Calculated properties

- Al₈C₄S₃O (R3m), +1.5% biaxial strain in the (0001) plane: DFT-PBEsol volume 15.2 Å³/atom
- Ba₃HfSn₂O₉ (P4/mmm), -1% biaxial strain in the (001) plane: DFT-r2SCAN volume 14.0 Å³/atom
- Ta2CN (P4/nmm), +2% biaxial strain in the (100) plane: WC volume 11.1 Å³/atom
- Sc₄InN₅ (C2/m), +1.6% biaxial strain in the (001) plane: PET-MAD-S 1.6 (machine-learned potential) volume 11.8 Å³/atom
- L12 Pt₃Fe (Pm-3m): PET-OMat-S (machine-learned potential) (remark: not the ground state) volume 14.9 Å³/atom [experiment: volume = 14.42 Å³/atom (diffraction)]
- B1 ZnO, -1% uniaxial strain along [110]: PBEsol+D3 volume 9.4 Å³/atom [experiment: unstrained ZnO (P63mc): volume = 11.90 Å³/atom (293 K, diffraction)]
- SiGe (P3m1), -1% uniaxial strain along [1-100]: DFT-PBE volume 21.9 Å³/atom
- Ti₂Ga₂SnGe (P4mm), -2.4% biaxial strain in the (001) plane: MACE-MPA-0 (machine-learned potential) volume 17.4 Å³/atom
- elpasolite Cs₂LiLaI₆: MACE-MPA-0+D3(BJ) (machine-learned potential) volume 43.7 Å³/atom
- Ca₂SnPBr₃ (P4/mmm): DFT-r2SCAN volume 29.6 Å³/atom
- SiGe₇ (P-43m): revTPSS volume 21.4 Å³/atom
- marcasite FeTe2 (Pnnm): DFT (LDA) volume 20.5 Å³/atom [experiment: volume = 21.44 Å³/atom (diffraction)]
- Li2Pd (P6/mmm): PET-OMat-S (machine-learned potential) volume 14.0 Å³/atom [experiment: volume = 14.02 Å³/atom (diffraction)]
- SnSSe (P6₃mc), +0.8% biaxial strain in the (0001) plane: DFT (LDA) volume 23.1 Å³/atom
- InSbSe₂ (P3m1): DFT-PBE volume 40.8 Å³/atom
- NaYOS (Pmm2): DFT-PBE volume 23.2 Å³/atom
- Mg5CdO6 (C2/m), +0.75% biaxial strain in the (001) plane: DFT-PBEsol volume 10.1 Å³/atom
- TaMoN₂ (P4/mmm): DFT-PBE volume 10.4 Å³/atom
- In₃GaN₄ (Pm), +0.75% biaxial strain in the (001) plane: DFT-PBE volume 15.1 Å³/atom
- LaLuO3 (P3m1), +2% uniaxial strain along [0001]: DFT-PBEsol volume 14.4 Å³/atom
- Ag₂CuSn (P-6m2), at 8 GPa: DFT (LDA) volume 16.0 Å³/atom
- FeMn₂Ni (P2/m): DFT-PBEsol (remark: doubtful) volume 10.6 Å³/atom
- Y₂VPO₈ (I-4m2), -1% biaxial strain in the (001) plane: DFT-r2SCAN volume 12.5 Å³/atom
- CaCd2As2 (P-3m1), +3% biaxial strain in the (0001) plane: MACE-MPA-0 (machine-learned potential) volume 25.9 Å³/atom [experiment: unstrained CaCd2As2 (P-3m1): volume = 23.99 Å³/atom (diffraction)]
- alpha-quartz SiO₂: AM05 volume 12.5 Å³/atom [experiment: volume = 12.54 Å³/atom (diffraction)]
- Ba₂CdSnH₈ (P4mm), -2% biaxial strain in the (001) plane: PBE+D3(BJ) volume 14.2 Å³/atom
- ZrTa₃Nb₄N₈ (P3m1), at 12 GPa: DFT-r2SCAN volume 10.4 Å³/atom
- BAlNSb (Pmc2₁): DFT-PBEsol volume 17.1 Å³/atom
- ScAlN₂ (C2/m), +1% biaxial strain in the (001) plane: DFT (LDA) volume 9.7 Å³/atom
- WAsI (P-6m2): DFT (LDA) volume 20.7 Å³/atom
- Ga₆AlN₃As₄ (R3m), +2% biaxial strain in the (0001) plane: DFT-PBEsol volume 18.1 Å³/atom
- ZrSi₃O₈ (P-4m2), at 12 GPa: DFT-PBE volume 9.7 Å³/atom